DFT results

Calculations on RuRhAl2 in P4/mmm with PET-MAD-S 1.6 (machine-learned potential) yield a volume of 13.2 Å^3/atom.
With DFT (PBEsol), we obtain for rhombohedral ZnMgSSe in R3m, No. 160 a volume of 22.5 Å^3/atom.
With BLYP, we obtain for cubic Cr$_3$V in Fm$\bar{3}$m, No. 225 a volume of 12.3 Å^3/atom.
Calculations on CdZnSe2 in R3m with r2SCAN meta-GGA yield a volume of 25.7 Å^3/atom.
With r2SCAN meta-GGA, we obtain for rock-salt CdO a volume of 13.0 Å^3/atom. When CdO (Fm-3m) is measured, the volume is 12.94 Å³/atom (diffraction).
With LAK, we obtain for cubic Ti$_2$CaSrO$_6$ in Fm$\bar{3}$m, No. 225 a volume of 12.0 Å^3/atom.
Calculations on SnGe5Si10 in P1 with AM05 yield a volume of 22.0 Å^3/atom.
With r2SCAN meta-GGA, we obtain for cubic Nb$_3$TiC$_4$ in Pm$\bar{3}$m, No. 221 a volume of 11.0 Å^3/atom.
Calculations on rhombohedral Cu$_3$AgO$_2$ in R$\bar{3}$m, No. 166 with MACE-MPA-0 (machine-learned potential) yield a volume of 14.5 Å^3/atom.
With EAM (force field), we obtain for A15 AuZr$_3$ a volume of 23.0 Å^3/atom. In experiments on it, the volume is 20.64 Å³/atom (diffraction).
With DFT (PBEsol), we obtain for rhombohedral GaZnScO$_4$ in R3m, No. 160 a volume of 11.6 Å^3/atom.
With SevenNet-0+D3(BJ) (machine-learned potential), we obtain for rhombohedral InTe in R3m, No. 160 a volume of 35.4 Å^3/atom. Experimentally, InTe (Fm-3m) has a volume of 29.22 Å³/atom (diffraction).